First-principles data

We ran DFT (PBEsol) on Mg2HgZnSe3S (Cm) (at 4.5 GPa) and found that its hole mass (harmonic mean over directions) is 0.326 m_e.

We ran r2SCAN meta-GGA on Mn4Ir3PtSn4 (P-43m) (spins parallel) and found that its largest spin moment on one atom is 4.009 μB.

When Mn2Ir (Fd-3m) is calculated with DFT (PBEsol), the net magnetic moment is 0.6 μB per atom.

When WPd8 (I4/mmm) is calculated with r2SCAN meta-GGA, the density is 12.85 g/cm³, the mean distance to the nearest neighbour is 2.689 Å, the lattice constant a is 8.259 Å, the lattice constant c is 3.922 Å and the mean distance from the Pd site to its 12 nearest neighbours is 2.766 Å.

We ran DFT (PBEsol) on Co2Ni3Si10 (Immm) ((001) biaxial strain, ε∥ = +2.4%, ε⊥ = 0) and found that its density of states within about 0.4 eV of the Fermi level is 0.210 states/eV per atom, its energy relative to the unstrained cell is 17.45 meV/atom and its mean in-plane stress, positive in tension is 8.539 GPa.

We ran PET-OMAD-S (machine-learned potential) on KSrCO3F (P-6m2) (-2% biaxial strain in the (0001) plane) and found that its volume is 15 Å³ per atom. In experiments on unstrained KSrCO3F (P-6m2), the volume is 16.07 Å³/atom (293 K, diffraction).

We ran r2SCAN meta-GGA on MgCd2Zn2O5 (I-4m2) (-0.8% (001) biaxial strain) and found that its strain normal to the (001) plane is 1.184 %.

When Cs3ScBr6 (Fm-3m) is calculated with DFT (PBEsol), the formation energy is -1.9 eV per atom.

When Ti2TaMoRh2 (P4mm) is calculated with PET-OMat-S (machine-learned potential), the shear modulus (Hill average) is 41.12 GPa, the Young's modulus (Hill average) is 114.1 GPa, the elastic constant C11 is 200.9 GPa, the elastic constant C12 is 137.2 GPa, the elastic constant C13 is 154.7 GPa and the elastic constant C33 is 245.1 GPa.

When Ca10N4SeS3 (P1) is calculated with PET-OMAD-S (machine-learned potential), the shear modulus (Hill average) is 33.53 GPa, the Young's modulus (Hill average) is 85.12 GPa, the Poisson's ratio (Hill average) is 0.269, the longitudinal speed of sound in a polycrystal is 6.094 km/s, the transverse speed of sound in a polycrystal is 3.425 km/s and the elastic Debye temperature is 415.3 K.

When Ba2PbO2S2 (P2_1/m) is calculated with mBJ, the computed smallest direct gap is 2.110 eV.

When GeF4 (germanium tetrafluoride) (I-43m) (under an applied pressure of 1 GPa) is calculated with mBJ, the onset of strong absorption (10 per μm) is 10.07 eV, the reflectance at 589 nm is 1.383 %, the refractive index at 589 nm is 1.267, the extinction coefficient at 589 nm is 0.000, the refractive index at 193 nm is 1.307 and the extinction coefficient at 193 nm is 0.000.

We ran LAK on Au6BBi2 (Fm-3m) and found that its volume is 21 Å³ per atom.

When MgBe3SeTe3 (R3m) is calculated with SG4, the computed smallest direct gap is 2.651 eV.

When Ag2ZnSnSe2Te2 (C2) is calculated with r2SCAN meta-GGA (remark: doubtful: the gap is so narrow that the bands may be crossed or inverted), the computed smallest direct gap is 0.074 eV.

When MnGe (P6/mmm) (spins ferromagnetic) is calculated with DFT-LDA, the volume is 14 Å³ per atom.